Simulation summary

Crystal; Space group; System; measured; Theory; Average volume per atom [Å^3/atom]
B2 AlRu; #221; -; volume 13.39 Å³/atom (diffraction); DFT-PBEsol; 13.2
cubic AgTaO₃; -; -3% (001) biaxial strain; unstrained AgTaO3 (R3c): volume 12.10 Å³/atom (diffraction); DFT-r2SCAN; 11.9
TaMoCo₆; #123; -; -; DFT-PBE; 11.8
Hf₅CN₄; #87; -; -; DFT-r2SCAN; 11.7